Task: estimate the r2SCAN+SOC result for YScAg$_4$ (space group No. 12) (biaxially strained by +1.5% in the (010) plane).
Answer: DOS within ~0.2 eV of E$_F$ 0.390 states/eV per atom, E$_{strain}$ 3.153 meV per atom and average in-plane stress (σ$_{xx}$ + σ$_{yy}$)/2 (tensile > 0) 1.698 GPa

Q: What does LDA give for Hf4N (space group Pm-3m)?
A: The softest optical mode frequency at q = 0 (negative if unstable) is 123.6 1/cm.

Task: estimate the HSE06 result for RbLiZnO$_2$ (space group No. 156).
Answer: calculated minimum direct band gap 3.237 eV

Task: estimate the PET-OMat-S (machine-learned potential) result for Au$_2$GaBS$_4$ (space group No. 82) (remark: without LO-TO splitting).
Answer: top zone-centre optical mode 579 1/cm

Task: estimate the HSE06 result for RuNi$_4$ (space group No. 166) (remark: doubtful: the cell isn't fully relaxed).
Answer: mean atomic volume 12 A^3/atom

Q: What does vdW-DF-cx give for IrSnSe4 (space group C2/m) (-1.6% biaxial strain in the (100) plane)?
A: The mean atomic volume is 23 A^3/atom.

Task: estimate the HSE06 result for Mg$_5$ZnO$_6$ (space group No. 115).
Answer: unit cell dimension a 5.582 Å, cell parameter along the c axis 5.570 Å, density ρ 2.707 g cm⁻³, mean nearest-neighbour distance 1.968 Å and mean nearest-neighbour (NN) distance of magnesium for a coordination number of 4 1.969 Å

Q: What does r2SCAN+D3(BJ) give for ordered Ta$_{0.5}$Nb$_{1.5}$Se (space group No. 99) (remark: without LO-TO splitting)?
A: The top zone-centre optical mode is 256 1/cm.

Task: estimate the rVV10 result for Zn$_3$Ga$_3$Te$_2$SeI$_3$ (space group No. 157).
Answer: softest optical mode frequency at q = 0 (negative if unstable) 41.00 1/cm

Task: estimate the PBEsol result for ordered Ga$_{0.625}$Al$_{0.375}$P$_{0.625}$As$_{0.375}$ (space group No. 156).
Answer: softest optical mode frequency at q = 0 (negative if unstable) 33.18 1/cm, average lattice thermal conductivity at 300 K 31.89 W/m-K, κ$_L$ perpendicular to c at 300 K 37.70 W/m-K and average κ$_L$ at 300 K (isotopically pure) 32.57 W/m-K

Task: estimate the rVV10 result for MoSTe (space group No. 12).
Answer: softest optical mode frequency at q = 0 (negative if unstable) -211.2 1/cm

Task: estimate the HSE06 result for AgCu$_6$In (space group No. 187).
Answer: B$_0$ 110 GPa

Q: What does PBEsol give for In4BAs3Sb2 (space group Cm)?
A: The ΔE$_f$ is 0.0 eV atom⁻¹.

Q: What does PBEsol give for Y2PTe (space group R-3m)?
A: The mean atomic volume is 25 A^3/atom.

Q: What does r2SCAN give for InTaF$_6$ (space group No. 225)?
A: The low-frequency dielectric constant is 9.

When LiBeAs (P4/nmm) is measured, the volume is 14.57 Å³/atom (diffraction).
Task: estimate the PET-OMAD-S (machine-learned potential) result for LiBeAs (space group No. 186).
Answer: mean atomic volume 13 A^3/atom

Task: estimate the PBEsol result for K$_2$SnCd$_2$Te$_4$ (space group No. 12).
Answer: B$_0$ 21 GPa

Task: estimate the HSE06 result for GaAl2P3 (space group P3m1) (-2.4% uniaxial strain along [0001]).
Answer: calculated minimum direct band gap 2.741 eV

Task: estimate the LDA result for Rb$_3$LuBr$_6$ (space group No. 148).
Answer: mean atomic volume 36 A^3/atom

Q: What does HSE06 give for K$_2$Se (space group No. 43) (remark: without LO-TO splitting)?
A: The top zone-centre optical mode is 153 1/cm.

Task: estimate the rVV10 result for TiNbCAs (space group No. 187).
Answer: mean atomic volume 14 A^3/atom

Task: estimate the r2SCAN result for PbZnS$_2$ (space group No. 31).
Answer: ΔE$_f$ -0.8 eV atom⁻¹

Task: estimate the LDA result for GaS (space group No. 166) (shear strain of +2.25% between the [1$\bar{1}$00] and [0001] directions).
Answer: E$_{strain}$ 0.357 meV per atom and shearing stress 0.235 GPa

Task: estimate the HISS result for Na$_2$NiZnO$_4$ (space group No. 10) (uniaxially strained by +2.4% along [100], zero transverse strain).
Answer: E$_{strain}$ 4.505 meV per atom and uniaxial stress (+ tensile, − compressive) 5.946 GPa

Q: What does PBEsol give for RhPt$_5$ (space group No. 12) (uniaxially strained by +3.6% along [100])?
A: The DOS within ~0.2 eV of E$_F$ is 1.855 states/eV per atom, the E$_{strain}$ is 11.79 meV per atom and the uniaxial stress (+ tensile, − compressive) is 6.909 GPa.

Task: estimate the PBEsol result for monoclinic Cu$_2$SiS$_3$ (space group No. 9) (uniaxially strained by +3.6% along [001]) (remark: without LO-TO splitting).
Answer: top zone-centre optical mode 536 1/cm

Task: estimate the HSE06 result for RuNiCuAl3 (space group P4mm).
Answer: mean atomic volume 13 A^3/atom

Q: What does PBEsol give for Cs$_2$Cd$_2$SSe$_2$ (space group No. 12)?
A: The low-frequency dielectric constant is 12.

Task: estimate the r2SCAN+D3(BJ)-ATM result for V$_4$InC$_2$As (space group No. 187).
Answer: mean atomic volume 12 A^3/atom

Q: What does HSE06 give for LaRhF$_6$ (space group No. 148)?
A: The calculated minimum direct band gap is 4.547 eV.

Task: estimate the r2SCAN+SOC result for Rb$_4$ZnP$_2$ (space group No. 166).
Answer: ΔE$_f$ -0.5 eV atom⁻¹

Task: estimate the HSE06 result for V$_3$Mo$_5$ (space group No. 229) (remark: doubtful: it includes the strain energy of another functional's geometry).
Answer: ΔE$_f$ -0.1 eV atom⁻¹